First-principles data

When MgCd2ZnTe4 in Cm, No. 8 is calculated with PBEsol, the mh* (harmonic average over directions) is 0.229 m0.

We ran PBEsol on ZnHgS2 in P3m1, No. 156 and found that its mh* (harmonic average over directions) is 0.160 m0.

We ran LDA on HfZr3S8 in P-4m2, No. 115 (remark: doubtful) and found that its mh* (harmonic average over directions) is 0.328 m0.

We ran PBE on Si9Ge3N16 in P1, No. 1 (remark: doubtful) and found that its mh* (harmonic average over directions) is 1.495 m0.

When cesium strontium chloride (CsSrCl3) in Cm, No. 8 is calculated with LDA (remark: doubtful), the mh* (harmonic average over directions) is 1.950 m0.

We ran PBE on wurtzite ZnS in P63mc (-1.2% uniaxial strain along [11-20]) and found that its mh* (harmonic average over directions) is 0.448 m0. Measurements on unstrained ZnS (P63mc) find a hole mass of 1.4 m_e (along c, top).

We ran PBEsol on a 2D sheet of PbBi2Se4 (εyy = +3%, other strain components zero, y in-plane and ⊥ shortest lattice vector) and found that its mh* (harmonic average over directions) is 0.694 m0, its strain energy is 4.887 meV atom⁻¹ and its σ2D (uniaxial, tensile positive) is 2.531 N/m.

When NaLiI6O16 in P-4, No. 81 is calculated with PBE (remark: doubtful), the mh* (harmonic average over directions) is 3.512 m0.

When SrYZnTaO6 in F-43m, No. 216 is calculated with PBE (remark: doubtful), the mh* (harmonic average over directions) is 0.713 m0.

When Ge3Si3N8 in Imm2, No. 44 is calculated with LDA, the mh* (harmonic average over directions) is 0.753 m0.

We ran PBE on In3V3N8 in Pm (+3.6% biaxial strain in the (001) plane) (remark: doubtful) and found that its mh* (harmonic average over directions) is 1.573 m0.

We ran PBEsol on a 2D sheet of W3S4Se2 (biaxial strain ε∥ = -1.2%) and found that its mh* (harmonic average over directions) is 0.458 m0, its strain energy is 4.894 meV atom⁻¹ and its average in-plane stress σ2D (+ tensile, − compressive) is -2.193 N/m.